Calculated properties

* MoRuV2 (Fm-3m, cubic), 3 GPa: WC (remark: doubtful) Fermi velocity averaged over the Fermi surface 3.116 10⁵ m/s
* S5TeZn6 (Cm, monoclinic), uniaxial strain ∥ [100]: -1%: DFT-PBE average electron effective mass 0.15 m0
* cubic AlP: AM05 calculated bandgap energy 1.48 eV; vs expt.: band gap 2.45 eV (300 K, indirect absorption edge)
* cubic Cs3Sb (Fm-3m), +2.4% uniaxial strain along [110]: DFT (LDA) direction-averaged hole mass mh (harmonic mean) 0.592 m0
* CoNiPt2Si4 (Pm, monoclinic), (001)-plane biaxial strain: +0.5%: MACE-MPA-0 (machine-learned potential) energy relative to the unstrained structure 0.539 meV per atom, average in-plane normal stress (+ tensile, − compressive) 1.267 GPa
* NiO6Sr2V (P4/mmm, tetragonal): PET-OMat-S (machine-learned potential) (remark: without LO-TO splitting) highest-frequency Γ mode without LO–TO splitting 669 cm^-1
* EuS2Zn (Pnma, orthorhombic): PBE+U maximum local spin moment 6.730 Bohr magnetons
* Cd2HgSeTe2 (I-4m2, tetragonal): MACE-MPA-0 (machine-learned potential) B0 35 GPa